First-principles data

## paramontroseite vanadium dioxide
PET-OMat-S (machine-learned potential) results
remark: doubtful: it relaxed to a cell whose proportions differ from the given one's by over 8%
mean atomic volume: 11.3 A^3/atom
experimental value: volume = 11.21 Å³/atom (diffraction)

## As2Ti6Zn [P-62m]
DFT (LDA) results
mean atomic volume: 15.3 A^3/atom